DFT results

Crystal & Space group & System & Theory & Remark & Result & lab value \\
\hline
In₈IrLa₂ & No. 123 & - & DFT-PBEsol & - & D(E) averaged from about 0.4 eV below to about 0.4 eV above EF 0.407 states/eV per atom & - \\
TiIrAl2 & - & (100) film, about 8 Å thick, with Pt for the outermost Al & MVS & - & D(E) averaged from about 0.2 eV below to about 0.2 eV above EF 0.463 states/eV per atom & - \\
Ni₂Si(10-10) surface & No. 189 & 22.1 Å slab & DFT-HSE06 & - & WF 4.94 eV & Ni2Si (Pnma): work function = 4.94 eV \\
β-GaSe & P63/mmc & W substituting for Ga, 1 in 16 & DD-PBE0 & doubtful & calculated largest gap near EF 0.234 eV; calculated HOMO-LUMO gap 0.000 eV; total spin moment ms of the cell 0.500 Bohr magnetons; largest local spin magnetic moment μ_spin 0.375 Bohr magnetons & undoped GaSe (P63/mmc): band gap = 2.01 eV (295 K, photoluminescence peak) \\
Ba₂SiS₄ & No. 11 & - & revM11 & - & calculated band gap 8.91 eV & - \\
Ca₅Ge₃O₁₁ & No. 2 & bismuth on the germanium site (Bi(Ge)) (site 3 of 3), 1/6 substitution & DFT-PBEsol & - & total spin moment ms of the cell 1 Bohr magnetons; largest local spin magnetic moment μ_spin 0.307 Bohr magnetons & - \\
C15 NbCr2 & Fd-3m & Ga substituting for Cr, 1 in 16 & MS1 & - & D(E) averaged from about 0.4 eV below to about 0.4 eV above EF 0.883 states/eV per atom & - \\
Pd₃Mn₂ & No. 139 & - & DFT-HSE06 & not the ground state & calculated band gap 0.00 eV & - \\
FeTlS₂ & No. 12 & neutral thallium self-interstitial (Tlᵢ), simulation box of 32 atoms & DFT-PBEsol & doubtful: the cells may be in different spin or electronic states, so their differences needn't come from the stated change & D(E) averaged from about 0.4 eV below to about 0.4 eV above EF 0.572 states/eV per atom & - \\
Ca3La5Se8 & R-3m & - & mTASK & - & D(E) averaged from about 0.4 eV below to about 0.4 eV above EF 0.395 states/eV per atom & - \\
Pd₂YLa & No. 123 & - & HSE12s & - & D(E) averaged from about 0.4 eV below to about 0.4 eV above EF 0.659 states/eV per atom & - \\
CoFe₃ & No. 139 & neutral antisite cobalt on the iron sublattice (Co(Fe)) (site 3 of 3), simulation box of 32 atoms & DFT-r2SCAN & - & D(E) averaged from about 0.4 eV below to about 0.4 eV above EF 0.382 states/eV per atom; electron spin polarization in an energy window around EF -33.43 %; total spin moment ms of the cell 76.85 Bohr magnetons; largest local spin magnetic moment μ_spin 2.804 Bohr magnetons & - \\
Al2SiO5 & Pnnm & Ag substituting for Al (6-fold site), 1 in 8 & r²SCAN0 & - & calculated largest gap near EF 3.462 eV; calculated HOMO-LUMO gap 3.307 eV & undoped Al2SiO5 (andalusite, Pnnm): band gap = 9.2 eV (300 K, normal-incidence specular reflectance) \\
MoNbN & No. 156 & - & MS0 & doubtful: it includes the strain energy of another functional's geometry & ΔEf -0.39 eV atom⁻¹ & - \\
Nb2TaVGe4Sb4 & I4mm & - & PBEsol+DMFT & - & largest screened d-shell local moment in the paramagnetic phase 0.276 Bohr magnetons; max. instantaneous d moment 1.900 Bohr magnetons; m*/m_band 1.145 & - \\
NiMg₂Br₆ & No. 12 & sheet, 2 monolayers & HSE06+D3 & - & calculated band gap 3.59 eV & - \\
Zn₁₀Cu₂Mg & No. 2 & neutral zinc vacancy (V(Zn)) (14-fold site), 26-atom supercell, referenced to the pure elements & DFT-r2SCAN & - & defect formation enthalpy ΔHf 0.43 eV & - \\
graphite (C) & P63/mmc & Cl substituting for C (site 2 of 2), 2.78% Cl & r²SCAN+rVV10 & doubtful: the moment doesn't fit the electron count, so bands are partly filled on this k-mesh & calculated HOMO-LUMO gap 0.000 eV & - \\
AlIrLa(10-10) surface & No. 189 & 6.1 Å slab & DFT-r2SCAN & - & D(E) averaged from about 0.2 eV below to about 0.2 eV above EF 0.523 states/eV per atom & - \\
Si(010) surface & No. 11 & hydrogen-terminated film, 9.6 Å thick & r²SCAN+rVV10 & - & calculated minimum direct band gap 1.931 eV & bulk Si (Fd-3m): smallest direct gap = 3.29 eV (single crystal, 300 K, low-field Schottky-barrier electroreflectance) \\
CeAgAs2 & P4/nmm & (100) surface, 4.0 Å film & DFT-PBEsol & - & D(E) averaged from about 0.2 eV below to about 0.2 eV above EF 1.745 states/eV per atom; electron spin polarization in an energy window around EF 89.52 %; largest local spin magnetic moment μ_spin 0.601 Bohr magnetons & - \\
SnCa₂GeTe₄ & No. 10 & neutral antisite tellurium on the germanium sublattice (Te(Ge)), 32-atom supercell, referenced to the pure elements & DFT-PBEsol & - & defect formation enthalpy ΔHf 1.56 eV & - \\
AlNaFr₂Cl₆(110) surface & No. 225 & 14.6 Å slab & OFR2 & - & electron affinity (EA) 2.50 eV & - \\
ordered SnS₁.₅Te₀.₅ & No. 156 & neutral tellurium vacancy (V(Te)), simulation box of 24 atoms & DFT-PBEsol & - & D(E) averaged from about 0.4 eV below to about 0.4 eV above EF 0.302 states/eV per atom & - \\
Sc₂Sr₂BaO₆ & No. 139 & calcium on the strontium site (Ca(Sr)), 1/6 substitution & DFT-HSE06 & doubtful: it includes the strain energy of another functional's geometry & ΔE_sub 0.20 eV & - \\
Mo₅W₄Ta(101) surface & No. 123 & 6.2 Å slab & DFT-PBEsol & - & surface energy 3.87 J m-2 & - \\
ordered Mg₀.₅Zn₀.₅O & No. 115 & neutral antisite magnesium on the zinc sublattice (Mg(Zn)), simulation box of 32 atoms & DFT-HSE06 & - & calculated largest gap near EF 3.609 eV; calculated HOMO-LUMO gap 3.609 eV & Mg0.5Zn0.5O (alloy, P63mc): band gap = 4.5 eV (film) \\
ZrMgSb & - & (001) film, thickness t ≈ 7 Å (ordered-cell indices), Zn substitution at the outermost Mg sites & DFT-HSE06 & - & calculated band gap 0.00 eV & - \\
CaSb & P-62m & neutral Ca vacancy (site 2 of 2), 36-atom cell, Sb-rich & r²SCAN+SOC & doubtful: it includes the strain energy of another functional's geometry & defect formation enthalpy ΔHf 1.57 eV & - \\
FeRuLaP₂(100) surface & No. 119 & 9.8 Å slab & DFT-PBEsol & - & D(E) averaged from about 0.2 eV below to about 0.2 eV above EF 0.769 states/eV per atom & - \\
Au₂Ni₂Y₂La & No. 2 & - & SCAN+rVV10 & doubtful: it includes the strain energy of another functional's geometry & ΔEf -0.78 eV atom⁻¹ & - \\
Os₂CeSi₂(100) surface & No. 139 & 4.2 Å slab & BEEF-vdW & doubtful & D(E) averaged from about 0.2 eV below to about 0.2 eV above EF 1.496 states/eV per atom & - \\